crystal & symmetry & case & theory & remark & result & observed \\
\hline
NaLi2F3 & I4/mmm & - & evGW@r²SCAN & - & computed smallest direct gap 11.84 eV & - \\
Ge1 O4 Sn1 & I-4m2 & external pressure of 5 GPa & PBEsol & - & computed smallest direct gap 2.142 eV & - \\
Nb2O2IBr3 & P1 & +2% uniaxial strain along [010] & HISS & - & computed smallest direct gap 2.318 eV & - \\
Mg1 O2 Zn1 & R3m & under biaxial strain of +2% in the (0001) plane & GW (G₀W₀@PBE) & - & computed smallest direct gap 3.303 eV & Mg1 O2 Zn1 (alloy, P63mc): band gap = 4.5 eV (film) \\
Li1 Os1 Si1 V1 & F-43m & - & PBE0 & - & computed smallest direct gap 2.267 eV & - \\
Ba3P2 & P-3m1 & - & HSE06 & - & computed smallest direct gap 1.091 eV & - \\
Sr3Ga2O6 & I4/mmm & - & HSE06 & - & computed smallest direct gap 3.590 eV & - \\
Cd1 O4 Zn3 & P-4m2 & - & evGW0@PBEsol & - & computed smallest direct gap 1.480 eV & Cd1 O4 Zn3 (alloy, P63mc): band gap = 2.46 eV (film, near-band-edge luminescence) \\
kesterite Ag2ZnSiS4 & - & - & LDA & - & computed smallest direct gap 1.561 eV & Ag2ZnSiS4 (monoclinic, Pc): band gap = 3.28 eV (direct) \\
PdSeO4 & C2/c & +3.6% uniaxial strain along [100], other dimensions held & PBEsol & - & computed smallest direct gap 1.438 eV & - \\
F6 Pb1 Pd1 & R-3m & - & r2SCAN & - & computed smallest direct gap 2.247 eV & - \\
ScGaN2 & P2/m & +2.4% biaxial strain in the (100) plane & HSE06 & - & computed smallest direct gap 2.337 eV; energy relative to the unstrained cell 16.04 meV/atom; mean in-plane stress, positive in tension 9.807 GPa & - \\
Cu1 Mg1 Sc1 Te3 & P2_1/m & - & HSE06 & - & computed smallest direct gap 1.127 eV & - \\
Ag1 As1 Ba1 O4 & Cmcm & - & PBEsol & - & computed smallest direct gap 2.249 eV & - \\
Ba4 Bi1 I1 Te2 & I4/mmm & - & PBE0+SOC & - & computed smallest direct gap 1.228 eV & - \\
Cl1 F1 O6 Sc2 Se2 & Pm & - & HSEsol & - & computed smallest direct gap 5.659 eV & - \\
B3 beryllium sulfide & - & under biaxial strain of +3% in the (001) plane & HSE06 & - & computed smallest direct gap 6.488 eV & - \\
Y5AlN6 & Cmmm & on the lattice of Sc5AlN6 & r2SCAN & doubtful: the gap is so narrow that the bands may be crossed or inverted & computed smallest direct gap 0.050 eV & - \\
Mg2Zn3O5 & Imm2 & - & r²SCAN+rVV10 & - & computed smallest direct gap 1.907 eV & Zn0.6Mg0.4O (alloy, wurtzite, P63mc): optical gap = 4.35 eV (film, 298 K, approximate, excitonic absorption edge, barrier layers, optical transmittance) \\
Cu3TaS3Te & R3m & +3.38% shear strain between [0001] and [1-100] & HSE06 & - & computed smallest direct gap 3.027 eV; energy relative to the unstrained cell 2.363 meV/atom; shear stress 0.975 GPa & - \\
Cd1 K2 S3 Si1 Te1 & Cm & - & HSE06 & - & computed smallest direct gap 2.560 eV & - \\
H1 K2 Rb1 Te1 & P4/mmm & - & HSE06 & - & computed smallest direct gap 3.662 eV & - \\
Be1 Hg1 S3 Zn1 & Imm2 & - & ωB97X & - & computed smallest direct gap 7.171 eV & - \\
HZO & Cmmm & under biaxial strain of +0.5% in the (100) plane & PBE0 & - & computed smallest direct gap 6.012 eV & - \\